Calculated properties

| Compound | Symmetry | System | experimental value | Theory | Remark | Result |
|---|---|---|---|---|---|---|
| tetragonal ordered Mg₀.₅Zn₀.₅O | P4/mmm, #123 | under uniaxial strain of +0.5% in the [110] direction | Mg0.5Zn0.5O (alloy, P63mc): band gap 4.5 eV (film) | HSE | - | calculated smallest direct gap 4.639 eV |
| TaNb2C2 | R-3m | - | - | GGA-PBEsol | - | heat of formation -0.64 eV per atom |
| hexagonal ScAl₂B₆ (scandium aluminum boride) | P6/mmm, #191 | - | - | HSE12s+SOC | - | cell volume per atom 8.9 Å³/atom |
| rhombohedral AlTe (aluminum telluride) | R3̄m, #166 | (0001) in-plane biaxial strain of +0.75% | - | DFT-LDA | - | calculated smallest direct gap 1.123 eV |
| tetragonal Mg₆PtAg intermetallic | I4/mmm, #139 | - | - | HISS+SOC | - | average DOS within approximately ±0.2 eV of the Fermi level 0.235 states/eV per atom |
| rhombohedral Al₂In₂P₃Sb | R3m, #160 | - | - | mBEEF | - | average electron effective mass 0.13 m_0 |
| BaCa2P2 | P-3m1 | -1.5% uniaxial strain along [11-20] | - | DFT-LDA | - | strain-induced change in total energy 1.180 meV atom⁻¹; uniaxial stress σ (positive in tension) -0.821 GPa |
| Cs3NaMoWO8 | P3m1 | +0.5% biaxial strain in the (0001) plane | - | r²SCAN | - | length of lattice vector a 6.381 angstrom; unit-cell parameter c 8.236 angstrom; crystallographic density D_x 4.742 g/cm^3; mean nearest-neighbour distance 2.094 angstrom; minimum distance from Mo to its nearest neighbors 1.754 angstrom; distance from molybdenum to the furthest atom in its first coordination sphere 1.779 angstrom |
| rhombohedral LiIrTe₂ (lithium iridium telluride) | R3̄m, #166 | - | - | HSE | - | elastic Debye temperature θ_D 192.1 K |
| monoclinic Hf₂ZrTi₃N₆ (hafnium zirconium titanium nitride) | C2/m, #12 | under an applied pressure of 12 GPa | - | r2SCAN+rVV10 | - | average DOS within approximately ±0.4 eV of the Fermi level 0.360 states/eV per atom |
| Hf4CN3 | P-3m1 | - | - | PET-OMat-S (machine-learned potential) | - | heat of formation -1.54 eV per atom |
| tetragonal KTaN₂ (potassium tantalum nitride) | I4̄2d, #122 | - | - | GGA-PBEsol | - | bulk modulus K 57 GPa |
| rhombohedral BSe | R3̄m, #166 | - | - | PBEsol on HSE06 bands + spin-orbit coupling | doubtful | out-of-plane (c-axis) hole mobility at room temperature 566.3 cm²/(V s) |
| rhombohedral Y₂In₂GaN₅ (yttrium indium gallium nitride) | R3̄m, #166 | - | - | r²SCAN | - | average electron effective mass 0.17 m_0 |
| monoclinic YSn intermetallic | P2₁/m, #11 | - | - | HSE | - | calculated band-gap energy 0.00 eV |
| tetragonal TiSb₂ (titanium antimonide) | P4/nmm, #129 | - | - | PET-OMAD-S (machine-learned potential) | - | heat of formation -0.31 eV per atom |
| monoclinic Ca₄Sr₂TeSe₅ | C2, #5 | - | - | DD-r2SCANH | - | calculated band-gap energy 3.48 eV |
| orthorhombic Sn₂Zn₂SSe₂Te | Pmm2, #25 | - | - | r²SCAN | - | cell volume per atom 23.5 Å³/atom |
| iridarsenite (IrAs₂) | P2₁/c, #14 | - | - | PET-OMAD-S (machine-learned potential) | - | bulk modulus K 153 GPa |
| hexagonal Sc₄C₂SbP | P6̄m2, #187 | - | - | r2SCAN+rVV10 | - | calculated band-gap energy 0.00 eV |
| orthorhombic MgAl₂Se₄ (magnesium aluminum selenide) | Cccm, #66 | - | - | GGA-PBEsol | - | calculated smallest direct gap 1.688 eV |
| rhombohedral ThOHBr | R3̄m, #166 | - | - | rVV10 | - | calculated band-gap energy 3.11 eV |
| tetragonal Nb₂CuAl intermetallic | I4/mmm, #139 | - | - | r²SCAN | - | cell volume per atom 15.7 Å³/atom |
| ZrAl3-type InPd₃ | I4/mmm, #139 | (100) in-plane biaxial strain of -1% | - | r²SCAN | - | frequency of the lowest Γ-point optical mode (negative values denote imaginary frequencies) 99.51 cm⁻¹ |